{"compound": "CdHgZnSe3", "space_group": "P3m1", "system": "(11-20) surface, 6.3 Å film", "method": "GGA-PBE", "calculated E_g [eV]": 1.3}
{"compound": "BPS4", "space_group": "I-4", "system": "(100) surface, 7.9 Å film", "method": "PW91", "calculated E_g [eV]": 2.0, "measured": "bulk BPS4 (alloy, Ibam): band gap 3.3 eV (UV-vis-NIR spectroscopy)"}
{"compound": "calcium cobalt phosphide CaCo2P2", "space_group": "I4/mmm, no. 139", "system": "(100)-oriented surface, 5.7 Å film", "method": "LDA", "calculated E_g [eV]": 0.0}
{"compound": "ordered PtSe0.25S1.75", "space_group": "P3m1, no. 156", "system": "freestanding sheet, 2 layers", "method": "r2SCAN+D3(BJ)", "calculated E_g [eV]": 1.1}
{"compound": "Nb2Ag6K3PS12", "space_group": "I222, no. 23", "method": "HSE06@PBE", "calculated E_g [eV]": 2.2}
{"compound": "wurtzite cadmium selenide", "system": "(11-20)-oriented surface, 8.6 Å film", "method": "GGA-PBEsol", "calculated E_g [eV]": 1.6, "measured": "bulk CdSe (wurtzite, P63mc): band gap 1.73 eV (at Γ)"}
{"compound": "tantalum pentoxide", "space_group": "Cmmm, no. 65", "system": "(010)-oriented surface, 19.7 Å film", "method": "HSE06@PBE", "calculated E_g [eV]": 2.9, "measured": "bulk Ta2O5 (phase not stated): band gap 4.2 eV (300 K)"}
{"compound": "B2 RhSc", "system": "(110)-oriented surface, 11.3 Å film", "method": "SCAN", "calculated E_g [eV]": 0.0, "measured": "bulk RhSc (CsCl type, Pm-3m): band gap 0 eV (a metal, no gap)"}
{"compound": "CuPt-type In0.5Al0.5P", "system": "(11-20)-oriented surface, 8.1 Å film", "method": "HSE06@PBE", "calculated E_g [eV]": 2.2, "measured": "In0.5Al0.5P (zincblende random alloy, F-43m): smallest direct gap 2.6 eV (film, low-temperature optical absorption)"}
{"compound": "Al12Sb3PAs8", "space_group": "Cm, no. 8", "method": "HSE03", "calculated E_g [eV]": 1.8}
{"compound": "barium hydride", "space_group": "Pnma, no. 62", "method": "SCAN", "calculated E_g [eV]": 3.3}
{"compound": "hexagonal gallium phosphide", "system": "(10-10)-oriented surface, 10.1 Å film", "method": "HSE06@PBE", "calculated E_g [eV]": 2.2, "measured": "GaP (P63mc): band gap 2.19 eV (nanostructure, film, 10 K, photoluminescence excitation)"}
{"compound": "intermetallic Ni3Zn2Al", "space_group": "P4/mmm, no. 123", "system": "(101)-oriented surface, 5.3 Å film", "method": "GGA-PBE", "calculated E_g [eV]": 0.0}
{"compound": "TiFe", "space_group": "Pm-3m", "method": "WC", "calculated E_g [eV]": 0.0, "measured": "band gap 0 eV (CsCl type, a metal, no gap)"}
{"compound": "Al2NP", "space_group": "R3m, no. 160", "system": "(11-20)-oriented surface, 6.9 Å film", "method": "HSE06", "calculated E_g [eV]": 2.2}
{"compound": "intermetallic In2Bi", "space_group": "P-6m2, no. 187", "system": "(11-20)-oriented surface, 13.6 Å film", "method": "GGA-PBEsol", "calculated E_g [eV]": 0.0}
{"compound": "CuPt-ordered InAs0.5Sb0.5", "space_group": "R3m, no. 160", "system": "(11-20)-oriented surface, 11.1 Å film", "method": "GGA-PBEsol", "calculated E_g [eV]": 0.4, "measured": "InAs0.5Sb0.5 (alloy, zinc blende, F-43m): band gap 0.11 eV (film, 5 K, magneto-infrared transmission)"}
{"compound": "intermetallic Ag2In3", "space_group": "P-3m1, no. 164", "system": "(10-10)-oriented surface, 8.1 Å film", "method": "GGA-PBEsol", "calculated E_g [eV]": 0.0}
{"compound": "barium calcium rhenium hydride BaCaRe2H18", "space_group": "P-3m1, no. 164", "method": "GGA-PBE", "calculated E_g [eV]": 3.6}
{"compound": "beryllium zinc sulfide BeZnS2", "space_group": "P-4m2, no. 115", "method": "GW (G0W0@PBEsol)", "calculated E_g [eV]": 4.2}
{"compound": "Zn2Cd3Se4Te", "space_group": "Cm, no. 8", "system": "(010)-oriented surface, 6.5 Å film", "method": "PBE+D3", "calculated E_g [eV]": 1.8}
{"compound": "LiF", "system": "(001) film, about 10 Å thick", "method": "MS2", "calculated E_g [eV]": 7.2}
{"compound": "sodium yttrium sulfide", "space_group": "R-3m, no. 166", "system": "(11-20)-oriented surface, 9.8 Å film", "method": "GGA-PBE", "calculated E_g [eV]": 1.9, "measured": "NaYS2 (R-3m): band gap 4.01 eV (doped, band edge in photoluminescence excitation)"}
{"compound": "rubidium hexafluorostannate", "space_group": "P-3m1, no. 164", "method": "PBE0@PBE", "calculated E_g [eV]": 8.3}